{"compound": "Sr2ZnPN", "space_group": "P21/m", "method": "r2SCAN+SOC", "intrinsic electrical conductivity divided by the relaxation time at 600 K [×10¹⁸ per Ω m s]": 0.00011, "intrinsic electrical conductivity divided by the relaxation time at 900 K [×10¹⁸ per Ω m s]": 0.0091}
{"compound": "Cu₂CsBr₃", "space_group": "Cmcm", "method": "r2SCAN+rVV10", "average volume per atom [Å^3/atom]": 27.9, "expt.": "volume 29.52 Å³/atom (diffraction)"}
{"compound": "Pt₂Sr", "space_group": "Fd-3m", "method": "r2SCAN", "ħω_max [meV]": 23}
{"compound": "Hf3SiO8", "space_group": "P-43m", "method": "r2SCAN", "single-axis rms displacement u_rms (Hf, 298 K) [angstrom]": 0.056, "single-axis rms displacement u_rms (Si, 298 K) [angstrom]": 0.056, "single-axis rms displacement u_rms (O, 298 K) [angstrom]": 0.069}
{"compound": "PtMgBi₂O₆", "space_group": "P2₁/c", "system": "p-type conduction", "method": "r2SCAN+SOC", "maximum power factor divided by relaxation time at 300 K [×10¹⁰ W/(m K² s)]": 12, "maximum power factor divided by relaxation time at 600 K [×10¹⁰ W/(m K² s)]": 21, "maximum power factor divided by relaxation time at 900 K [×10¹⁰ W/(m K² s)]": 25}
{"compound": "C4H6Mn2O6", "space_group": "P21/c", "method": "r2SCAN+U+rVV10", "root mean square displacement (RMSD) of C along the crystallographic a axis at 298 K [angstrom]": 0.097, "root-mean-square displacement of carbon atoms along b at 298 K [angstrom]": 0.128, "298 K rms displacement ⟨u_c²⟩^(1/2) of carbon atoms [angstrom]": 0.150, "root mean square displacement (RMSD) of O along the crystallographic a axis at 298 K [angstrom]": 0.115, "root-mean-square displacement of oxygen atoms along b at 298 K [angstrom]": 0.114, "298 K rms displacement ⟨u_c²⟩^(1/2) of oxygen atoms [angstrom]": 0.131}
{"compound": "SrNiF4", "space_group": "Cmc21", "method": "r2SCAN+U", "remark": "without LO-TO splitting", "highest phonon wavenumber at q = 0 (without LO–TO splitting) [cm⁻¹]": 508}
{"compound": "In₂AuCuTe₄", "space_group": "I-4", "method": "r2SCAN+rVV10", "F_vib(50 K) [meV per atom]": 18, "F_vib(100 K) [meV per atom]": 10, "F_vib(200 K) [meV per atom]": -21, "F_vib(298 K) [meV per atom]": -64, "F_vib(600 K) [meV per atom]": -239, "F_vib(1000 K) [meV per atom]": -530}
{"compound": "X1-Y₂SiO₅", "method": "r2SCAN", "dω/dP of the highest-frequency phonon [cm-1/GPa]": 6.8, "Gruneisen parameter of the highest phonon mode": 0.98, "lowest mode gamma of vibrations at 50 cm-1 or higher": -4.0, "B_0 [GPa]": 150, "expt.": "Y2SiO5 (C2/c): bulk modulus 108 GPa (polycrystal, impulse excitation)"}
{"compound": "GaInTeO₆", "space_group": "P-31c", "system": "at a temperature of 300 K", "method": "r2SCAN", "frequency at 50% cumulative lattice thermal conductivity for 100 nm grains [cm⁻¹]": 97, "frequency at 90% cumulative lattice thermal conductivity for 100 nm grains [cm⁻¹]": 239}
{"compound": "TiGeO₄", "space_group": "I-4m2", "system": "negative charge carriers (e⁻)", "method": "HSE06+SOC", "maximum power factor divided by relaxation time at 300 K [×10¹⁰ W/(m K² s)]": 12, "maximum power factor divided by relaxation time at 600 K [×10¹⁰ W/(m K² s)]": 23, "maximum power factor divided by relaxation time at 900 K [×10¹⁰ W/(m K² s)]": 33}
{"compound": "La3AuSiSe7", "space_group": "P63", "method": "r2SCAN and r2SCAN+rVV10", "wavenumber of the highest-lying longitudinal polar phonon [cm⁻¹]": 445}
{"compound": "V₄Ti₂O₉", "space_group": "P-3c1", "method": "r2SCAN+U and HSE06", "static relative permittivity": 22.5}
{"compound": "RbLa9Ir4O24", "space_group": "I4/m", "method": "r2SCAN", "single-axis rms displacement u_rms (Rb, 298 K) [angstrom]": 0.148, "single-axis rms displacement u_rms (La, 298 K) [angstrom]": 0.082, "single-axis rms displacement u_rms (Ir, 298 K) [angstrom]": 0.064, "single-axis rms displacement u_rms (O, 298 K) [angstrom]": 0.098}
{"compound": "Ge₂Se₃S", "space_group": "Cm", "system": "negative charge carriers (e⁻)", "method": "r2SCAN+SOC", "maximum S²σ/τ at 600 K for abs(S) ≥ 100 μV/K [×10¹⁰ W/(m K² s)]": 8.0, "maximum S²σ/τ at 900 K for abs(S) ≥ 100 μV/K [×10¹⁰ W/(m K² s)]": 16}
{"compound": "Ca₃BaSi₁₀O₆N₁₂", "space_group": "P1", "system": "negative charge carriers (e⁻)", "method": "HSE06+SOC", "maximum power factor divided by relaxation time at 300 K [×10¹⁰ W/(m K² s)]": 4.3, "maximum power factor divided by relaxation time at 600 K [×10¹⁰ W/(m K² s)]": 9.2, "maximum power factor divided by relaxation time at 900 K [×10¹⁰ W/(m K² s)]": 14}